HSE06 predicts that HfTi3Pd4In2Sb2 (C2, No. 5) has an atomic volume of 19.8 Å³/atom.
r²SCAN predicts that Ga5AlP2As4 (Cm, No. 8) has an atomic volume of 21.9 Å³/atom.
LDA predicts that Cd4S3Te (Cm) has an atomic volume of 26.5 Å³/atom.
MACE-MPA-0 (machine-learned potential) predicts that RbAgO2 (Cmcm) has an atomic volume of 22.0 Å³/atom.
PBEsol gives Pd5Ag3 (Cmmm, No. 65) an atomic volume of 15.3 Å³/atom.
SevenNet-0 (machine-learned potential) gives Fe2CoPt3 (Cmmm, No. 65) an atomic volume of 13.4 Å³/atom.
MACE-MPA-0 (machine-learned potential) gives 211 MAX phase Hf2AlC an atomic volume of 16.6 Å³/atom.
r²SCAN gives Ti5Co4Al (P4/mmm) (remark: doubtful: it relaxed to a cell whose proportions differ from the given one's by over 8%) an atomic volume of 13.9 Å³/atom.
PBEsol gives Ru2CoNiAl4 (Cmmm, No. 65) an atomic volume of 12.4 Å³/atom.
r²SCAN predicts that Ti4FePd3 (P4/mmm, No. 123) has an atomic volume of 14.7 Å³/atom.
HSE06 predicts that YMoN3 (P2_1/m, No. 11) has an atomic volume of 15.2 Å³/atom.
PET-OMat-S (machine-learned potential) predicts that CaF2-type CoSi2 has an atomic volume of 12.8 Å³/atom. In experiments on it, the volume is 12.87 Å³/atom (diffraction).
BEEF-vdW predicts that Ag4CuS2 (R-3m, No. 166) has an atomic volume of 19.4 Å³/atom.
PET-MAD-S 1.6 (machine-learned potential) predicts that PtAuSn4 (P4/mmm, No. 123) has an atomic volume of 24.1 Å³/atom.
r²SCAN gives NbMo8 (I4/mmm) an atomic volume of 15.9 Å³/atom.
SevenNet-l3i5+D3(BJ) (machine-learned potential) predicts that Sr2CuSb (I4/mmm, No. 139) has an atomic volume of 29.0 Å³/atom.